1. MgPb3S3Se in R3m, +3% biaxial strain in the (0001) plane: revPBE0 theoretical lowest direct bandgap 1.710 eV, median of the energy distribution of optical transitions 4.429 eV
2. monoclinic C6H8P2O4S in P2_1/m, #11: rVV10 ΔHf -0.35 eV atom⁻¹
3. Co2Ni2Cu3 in Imm2: PBEsol V/N 10.8 Å3/atom
4. trigonal GaCoSrO6 in P312, #149: PBEsol (remark: doubtful: the run may have ended in a false, metastable or unconverged electronic or spin state) V/N 12.7 Å3/atom
5. orthorhombic Ge5Sn in Cmmm, #65: MACE-MPA-0 (machine-learned potential) (remark: doubtful: it relaxed to a cell whose proportions differ from the given one's by over 8%) V/N 20.9 Å3/atom
6. tetragonal AlPtAgTi in I-4m2, #119, at the lattice parameters of TiCoPtAl: SOGGA11 DOS near EF (about ±0.2 eV) 0.380 states/eV per atom, average vF 2.416 10⁵ m/s
7. monoclinic C13H11Br2N2Sb in Cm, #8, biaxially strained by +2% in the (001) plane, cell otherwise fixed: PBEsol (remark: doubtful) hole effective mass mh* harmonically averaged over directions 8.078 mₑ
8. NaZnCdInS4 in P1, P1 order with 60% unlike pairs: MACE-MPA-0 (machine-learned potential) (remark: doubtful: this method may have relaxed the cell to another structure than the given one) ΔHf -0.74 eV atom⁻¹
9. trigonal In3Cu4Ni4Pd in P3m1, #156, at a pressure of 6 GPa: PET-OMat-S (machine-learned potential) V/N 13.4 Å3/atom
10. HBr phase III, -1.2% biaxial strain parallel to (001): rev-vdW-DF2 V/N 21.6 Å3/atom; vs experiment: unstrained HBr (Cmc21): volume = 23.36 Å³/atom (diffraction)
11. rhombohedral OsCl2F6 in R-3, #148: LDA (remark: doubtful: the average over energy may be far from the value at the Fermi level itself, and can even change the other way) DOS near EF (about ±0.2 eV) 0.829 states/eV per atom
12. TlSbF6 in R-3: PBEsol ΔHf -2.26 eV atom⁻¹
13. Re5Ag3 in Cmm2: r²SCAN V/N 15.7 Å3/atom
14. triclinic C16H8F6O6S2 in P-1, #2, at a pressure of 1.5 GPa: RS-DDH theoretical band-gap energy 4.06 eV
15. CdAl2SnO6 in P-3m1: HSE06 theoretical lowest direct bandgap 0.401 eV
16. triclinic Mg4SiGe3P2As6 in P1, #1: HSE06 theoretical lowest direct bandgap 1.917 eV
17. LaPbBi2 in P4/mmm: LDA V/N 29.2 Å3/atom
18. CdO in Fm-3m, +1.6% biaxial strain in the (001) plane, other dimensions held: HSE06 (remark: doubtful) theoretical band-gap energy 0.75 eV; vs experiment: unstrained CdO (Fm-3m): optical gap = 2.5 eV
19. orthorhombic Al3CuPtRu in Pmm2, #25: WC net spin moment 0.11 μB per atom
20. cubic Y4CaSrO8 in F-43m, #216: PBEsol theoretical lowest direct bandgap 4.216 eV
21. Mg2GeO4 in P-3m1: HSE06 theoretical lowest direct bandgap 5.330 eV; vs experiment: Mg2GeO4 (spinel, Fd-3m): optical gap = 5.1 eV (film, spectroscopic ellipsometry)
22. orthorhombic BiSc2Y2S3 in Cmmm, #65: PBEsol V/N 21.1 Å3/atom
23. monoclinic Pd4CuSe in C2/m, #12: r²SCAN DOS near EF (about ±0.2 eV) 0.561 states/eV per atom
24. monoclinic VW2ZrC4 in C2/m, #12: PBEsol (remark: doubtful: the cells may differ in a second way, such as a distortion that only some of them made, so their differences needn't come from the stated change) ΔHf -0.31 eV atom⁻¹